Computed values

We ran r2SCAN on TiNiP8 in P-31c and found that its largest atomic moment is 0.43 μB, its magnetisation is 0.00 T, its size of the spin polarisation at Fermi level is 0.0 % and its lead of parallel spins over the best other order is -4.8 meV per magnetic atom.
Measurements on Cs2WS4 (Pnma) find a volume of 33.20 Å³/atom (170 K, diffraction). When cesium tetrathiotungstate in P3m1 is calculated with r2SCAN+rVV10, the volume is 36.9 Å³/atom.
In the lab, Li2CdSiS4 (Pmn21) shows a band gap of 3.76 eV. When wurtz-stannite Li2CdSiS4 is calculated with HSE06, the computed band gap is 3.93 eV.
When CoTe2 (marcasite, Pnnm) is measured, the density is 8 g/cm³ (from X-ray cell) and the cohesive energy is 3.1 eV per atom (atomization enthalpy at 298 K, emf cell). When cobalt ditelluride in R-3m is calculated with r2SCAN+rVV10, the density is 7.43 g/cm³, the energy above competing phases is 48 meV/atom, the cohesive energy is 3.48 eV/atom and the states at Fermi level is 0.44 per eV per atom.
We ran PBEsol on BaCoPtGe2 in I-4m2 and found that its formation energy is -0.55 eV/atom.
When rubidium telluride in P63/mmc is calculated with r2SCAN with independent particles and HSE06's gap, the electronic permittivity by independent particles is 4.17, the spread of the onset of absorption between polarisations is 0.51 eV, the limiting solar efficiency of a film 500 nm thick is 12.2 % and the absorption coefficient at 589 nm is 0.00 per μm.
When Mg2SeS in P-4m2 is calculated with r2SCAN, the static dielectric constant is 6.5.
When BaPtBi3 in I4mm (wavelength: 633, thickness: 10) is calculated with PBEsol, the least plasma energy over polarisations is 2.70 eV, the ratio of the second-greatest to the greatest of the three principal plasma energies is 1, the reflectance at 633 nm is 58 %, the plasmonic quality −ε1/ε2 at 633 nm is 0.25, the lightness L* is 78 and the redness a* is 4.
We ran isotropic Eliashberg theory in PBEsol on HfRuSb in F-43m and found that its superconducting temperature by isotropic Eliashberg theory is 2.3 K.
When CaPd2H2 in P6/mmm is calculated with r2SCAN, the volume is 13.2 Å³/atom.
When AgPbBr3 in R3c is calculated with r2SCAN+rVV10, the computed band gap is 2.65 eV.
We ran HSE06 on Na2LuInO4 in R-3m and found that its computed least direct gap is 3.78 eV.
When In2(NO2)Cl5 in C2 is calculated with rev-vdW-DF2, the magnetic moment is 0.00 μB/atom.
When CsCu2S2 in I4/mcm is calculated with r2SCAN+rVV10, the volume is 26.4 Å³/atom.
We ran r2SCAN on Co2UO6 in P42/mnm (without spin polarization) and found that its density is 7.95 g/cm³ and its cohesive energy is 5.66 eV/atom.
When CsAu2Cd2 in I4/mmm is calculated with r2SCAN+rVV10, the density is 9.24 g/cm³, the energy above competing phases is 44 meV/atom, the cohesive energy is 2.42 eV/atom and the states at Fermi level is 0.32 per eV per atom.